First-principles data

CaMo₆Te₆ (space group P6̄, no. 174), neutral vacancy on the Te sublattice (V_Te) (site 1 of 2), 26-atom cell, from the pure elements
functional: optB88-vdW
remark: doubtful: it includes the strain energy of another functional's geometry
ΔEf: 2.42 eV

GaGeSe (space group R3̄m, no. 166), two-dimensional structure, 1 layer
functional: r²SCAN+D3(BJ)
formation energy: -0.41 eV atom⁻¹

Li₆Ba₄TaNbN₈ (space group C2, no. 5)
functional: DFT (LDA)
remark: doubtful
me*: 0.91 m0

Pd₃Au₈(100) (space group C2/m, no. 12), 8.6 Å film
functional: HISS
WF: 5.17 eV

FrAg₂CuTeS (space group Cm, no. 8)
functional: DFT (r2SCAN)
directional harmonic mean hole mass ⟨1/mh*⟩⁻¹: 0.624 m0
formation energy referenced to the C2/m phases of FrAg₂CuTe₂ and FrAg₂CuS₂: 4.479 meV/atom

M'-YTaO₄
functional: HSE06@PBE
computed maximum gap around the Fermi energy: 5.961 eV
computed E_gap (HOMO-LUMO): 5.961 eV
experimental value: optical gap 5.1 eV (at an unstated temperature, from absorption and luminescence, on a powder)

LaGe₂TaO₈ (space group I4̄, no. 82), Sr substituting for La (Sr_La), 1 in 4
functional: DFT-PBEsol
remark: doubtful
net spin magnetisation per cell: 0.497 μB
max. atomic spin moment ms: 0.021 μB

Ru2NiAl3 (space group P4/mmm), (110) surface, 6.3 Å film
functional: DFT (r2SCAN)
E_surf: 2.23 J m-2

Ba₂TbSbO₆(110) (space group Fm3̄m, no. 225), 6.0 Å film
functional: HSEsol
net spin moment: 0.60 μB per atom

Ti₂AlC MAX phase (space group P6₃/mmc, no. 194), Pt substituting for Al (Pt_Al), 1 in 8
functional: DFT (LDA)
DOS within ~0.4 eV of EF: 0.537 states/eV per atom

Ba₅La₃S₈ (space group R3̄m, no. 166), Cl substituting for S (Cl_S) (next to 4 Ba and 2 La), 1 in 16
functional: SG4
remark: doubtful: it includes the strain energy of another functional's geometry
ΔE_sub: 0.52 eV

BaSr2Ag3O6 (space group C2/m)
functional: DFT-PBEsol
formation energy: -1.53 eV atom⁻¹

Sr3Si5 (space group P31m), neutral Si vacancy (3-fold site), 48-atom cell, Si-rich
functional: DFT-PBEsol
remark: doubtful
ΔEf: 2.12 eV

AlBN₂(112̄0) (space group R3m, no. 160), 8.5 Å film
functional: PET-OMAD-S (machine-learned potential)
E_surf: 1.26 J m-2

SrCaNiZn(112̄0) (space group R3m, no. 160), 6.3 Å film
functional: DFT (r2SCAN)
average nearest-neighbor distance: 2.678 angstrom
distance between the top and bottom atomic planes of the slab: 4.351 angstrom
minimum distance between any two atoms: 2.304 angstrom

TaMoO₄(100) (space group Cmmm, no. 65), 10.4 Å film
functional: hybrid DFT (HSE06)
remark: doubtful: it includes the strain energy of another functional's geometry
E_surf: 0.78 J m-2

Fe₃RuCo₂Ni₂ (space group Fmm2, no. 42)
functional: DFT-PBEsol
net spin moment: 1.21 μB per atom

ZnAl₂O₄ spinel, Ag substituting for Al (Ag_Al), 6.25% Ag
functional: DFT (r2SCAN)
computed maximum gap around the Fermi energy: 2.616 eV
computed E_gap (HOMO-LUMO): 1.124 eV

TaRhNiZn (space group I4̄m2, no. 119), Nb substituting for Ta (Nb_Ta), 1 in 8
functional: SOGGA
remark: doubtful: the average over energy may be far from the value at the Fermi level itself, and can even change the other way
DOS within ~0.4 eV of EF: 0.596 states/eV per atom

MoSi₃C₄ (space group Pmm2, no. 25)
functional: PET-MAD-S 1.6 (machine-learned potential)
formation energy: 0.04 eV atom⁻¹

YRh₄Si₂ (space group P4₂/mnm, no. 136), Ga substituting for Si (Ga_Si), 1 in 8
functional: HISS
DOS within ~0.4 eV of EF: 0.397 states/eV per atom

LiYW₂O₈ (space group P2/c, no. 13), neutral W on the Y site (W_Y), 48-atom cell
functional: hybrid DFT (HSE06)
computed maximum gap around the Fermi energy: 2.971 eV
computed E_gap (HOMO-LUMO): 1.603 eV
net spin magnetisation per cell: 3 μB

MgV4GaC2 (space group P-6m2), (11-20) surface, 4.4 Å film
functional: r²SCAN+D3(BJ)-ATM
E_surf: 2.72 J m-2

BiNiF6 (space group R-3)
functional: HSEsol
max. atomic spin moment ms: 1.597 μB

FeCo₂Pt (space group P4/mmm, no. 123), neutral Co on the Fe site (Co_Fe), 32-atom cell, from the pure elements
functional: DFT-PBEsol
ΔEf: 0.17 eV

YHg₃(101̄0) (space group P6₃/mmc, no. 194), 11.3 Å film
functional: DFT (r2SCAN)
WF: 3.56 eV

Au₈Ga₂Sb(110) (space group C2/m, no. 12), 11.2 Å film
functional: hybrid DFT (HSE06)
remark: doubtful
DOS within ~0.2 eV of EF: 0.244 states/eV per atom

Cd₂Hg₅Te₇ (space group I4̄m2, no. 119), Zn substituting for Hg (Zn_Hg) (site 1 of 3), 1 in 10
functional: vdW-DF-C09
computed E_gap (HOMO-LUMO): 0.026 eV

Y₃CoTe(010) (space group P2₁/m, no. 11), 9.7 Å film
functional: DFT-PBEsol
average nearest-neighbor distance: 2.679 angstrom
distance between the top and bottom atomic planes of the slab: 8.024 angstrom
minimum distance between any two atoms: 2.237 angstrom

Hf₄SSe₃Te₄ (space group Pm, no. 6), neutral vacancy on the Hf sublattice (V_Hf) (site 2 of 4), 24-atom cell, from the pure elements
functional: PET-OMat-S (machine-learned potential)
remark: doubtful: it includes the strain energy of another functional's geometry
ΔEf: 4.34 eV

Hf₂Si (space group I4/mcm, no. 140), Na substituting for Hf (Na_Hf), 1 in 16
functional: DFT-PBEsol
DOS within ~0.4 eV of EF: 0.629 states/eV per atom

AgCu (space group P4/nmm), (100) surface, 8.5 Å film
functional: DFT (r2SCAN)
E_surf: 1.32 J m-2